Formula, Space group, System, experiment, Method, Calculated lowest direct band-gap energy E_dir [eV]
ScLiCl4, -, 2D sheet, -, HSE, 4.655
2H-SiGe, -, "biaxial ε∥ = +1.6%, (10-10) plane", -, GFN1-xTB (tight binding), 1.062
HgAs2O6, P-31m, -, -, PBE0, 3.592
ZnMg2Cl6, "C2/m, #12", "biaxial ε∥ = +2%, (100) plane", -, HSE06@PBE, 6.131
InSc4N5, "R-3m, #166", "biaxial ε∥ = +1.6%, (0001) plane", -, BLYP, 1.624
GaInN2, "P3m1, #156", -, "In0.5Ga0.5N (alloy, wurtzite, P63mc): band gap 1.75 eV (film, 295 K, optical absorption)", GW (G₀W₀@PBE), 0.770
InSc4LaN6, "C2/m, #12", -, -, GGA-PBE, 1.471
3C-SiC, "F-43m, #216", "biaxial ε∥ = +0.75%, (110) plane", "unstrained SiC (3C, F-43m): smallest direct gap 6.0 eV (298 K)", HSE06@PBE, 5.631
CdI2-type HfS2, -, "biaxial ε∥ = -1.5%, (0001) plane", -, DFT-LDA, 1.447
MoSSe, P-3m1, +3% uniaxial strain along [0001], -, PBE0, 2.934
PbCl2-type BaCl2, -, "+1.5% biaxial strain in (100), no Poisson relaxation", -, r2SCAN+rVV10, 5.586
Ti2CaBaO6, "P4/mmm, #123", at the lattice parameters of BaSrTi2O6, -, GGA-PBEsol, 2.043
PbBaS2, "R-3m, #166", uniaxial strain ε = -1% along [11-20], -, GGA-PBE, 1.769
La3BaSb3S, "P-6m2, #187", at 3 gigapascals, -, GGA-PBE, 1.052
B2 CsBr, -, "+2.4% biaxial strain in (110), no Poisson relaxation", "unstrained CsBr (CsCl type, Pm-3m): band gap 7.3 eV (mostly low-temperature values)", GW (G₀W₀@PBE), 6.733
Ga2AlP3, Cmc21, +1.6% biaxial strain in the (100) plane, -, HSE06@PBE, 2.397
perite BiPbO2Cl, -, "[010], [001] shear strain component = +4.5%", "BiPbO2Cl (Cmcm): optical gap 2.45 eV (at an unstated temperature, by diffuse reflectance, on a powder)", HSE, 3.107
GeO2, "Pnma, #62", -, "GeO2 (rutile, P42/mnm): band gap 4.68 eV", GLLB-SC, 5.202
ZnCdMg2Se4, "P3m1, #156", -, -, GGA-PBE, 1.318
Al2SeS, Pmn21, +1.6% uniaxial strain along [100], -, HSE06@PBE, 2.425
Ga3P2As, P3m1, -, -, B3LYP, 2.029
Ag4SeTe, "Pc, #7", at 1 gigapascals, -, HSE06@PBE, 0.512
AlB7N8, "P-6m2, #187", -, -, HSE06@PBE, 5.351
ZnSiO3, "R32, #155", -, -, HSE06@PBE, 5.713
tetragonal BaTiO3, P4mm, at 8 GPa, "BaTiO3 (tetragonal, P4mm) at ambient pressure: smallest direct gap 3.13 eV (single crystal, 298 K, from k^2 extrapolation, optical absorption edge)", GGA-PBEsol, 2.007
Mg2CdZnO4, Pm, -0.8% biaxial strain in the (001) plane, -, HSE06@PBE, 2.682
MoW3O12, "Pmm2, #25", -, -, HSEsol, 1.406
AlInSc2O6, "P-6m2, #187", at the lattice parameters of Sc2YAlO6, -, HSE, 4.082
TiZrCaPbO6, "F-43m, #216", -, -, HSE, 4.005
AlInO3, "P63/mmc, #194", at 3 gigapascals, -, PBE+D3, 2.529
BaSrTi2O6, Fm-3m, -, "BaSrTi2O6 (alloy, Pm-3m): smallest direct gap 3.96 eV (film, optical transmittance)", HSE, 3.195
RbBSe3, "P21/c, #14", "biaxial ε∥ = -0.8%, (100) plane", -, PBE0@PBE, 3.351